Computed values

compound, symmetry, system, theory, remark, result, observed
rhombohedral NbRuTi3, R3m, -, r²SCAN, -, density of states within about 0.4 eV of the Fermi level 1.014 states/eV per atom; highest zone-centre vibration of the computed cell 251.4 cm⁻¹; energy of mixing from Ti4Ru and Nb4Ru in the R-3m structure 3.017 meV/atom, -
rhombohedral HfNb3Se6, R-3, -, GGA-PBEsol, -, volume 23 Å³ per atom, -
Ba2Zn2O2SeTe, P3m1, -, GGA-PBEsol, -, theoretical smallest direct gap 0.993 eV, -
CdV2Te4, C2/m, -, r2SCAN+rVV10, doubtful: it includes the strain energy of another functional's geometry, energy of formation -0.5 eV per atom, -
ScAl2Si, I-4m2, -, MACE-MPA-0 (machine-learned potential), -, lowest optical phonon at the zone centre (negative if imaginary) 48.81 cm⁻¹, -
CdI2-type S2Si, -, +0.75% uniaxial strain along [11-20], PET-OMAD-S+D3(BJ) (machine-learned potential), without LO-TO splitting, top optical phonon 575 cm⁻¹, "unstrained S2Si (bulk chain structure of edge-sharing tetrahedra, Ibam): highest zone-centre phonon = 630 cm⁻¹ (Raman)"
tetragonal SiTiZn2, P4/mmm, -, HSE, -, lowest optical phonon at the zone centre (negative if imaginary) 154.6 cm⁻¹, -
orthorhombic CaO6Ta2, Imm2, -, GGA-PBEsol, without LO-TO splitting, top optical phonon 940 cm⁻¹, -
chalcopyrite MgP2Sn, -, -, GAM, -, energy of formation -0.1 eV per atom, -
monoclinic C2Ge3Sn, Cm, -, r²SCAN, -, lowest optical phonon at the zone centre (negative if imaginary) 73.77 cm⁻¹, -
orthorhombic F7InLu2, Cmmm, -, GGA-PBEsol, -, energy of formation -3.5 eV per atom, -
MnSiO3, R-3, on the lattice of MnGeO3, GGA-PBEsol, without LO-TO splitting, top optical phonon 693 cm⁻¹, -
monoclinic BrHNa2O, P21/m, -, r²SCAN, -, mean electron mass 0.38 electron masses, -
tetragonal Br4Fr5H, I4/m, -, GGA-PBEsol, -, shear modulus (Hill average) 5.42 GPa; Young's modulus (Hill average) 13.94 GPa; elastic constant C11 23.32 GPa; elastic constant C12 5.88 GPa; elastic constant C13 2.70 GPa, -
orthorhombic SSeSn4Te2, Pmm2, -, GGA-PBEsol, -, volume 28 Å³ per atom, -
Zr4PdZn, Cmmm, -, GGA-PBEsol, -, bulk modulus 120 GPa, -